First-principles data

[PBEsol] galena (PbS) (Fm-3m), -1.5% biaxial strain in the (111) plane (remark: without LO-TO splitting): highest optical phonon frequency at Γ = 87 1/cm; vs measured: unstrained PbS (Fm-3m): highest zone-centre phonon = 65 cm⁻¹ (at 300 K)
[PBEsol] anduoite (RuAs2) (remark: without LO-TO splitting): highest optical phonon frequency at Γ = 306 1/cm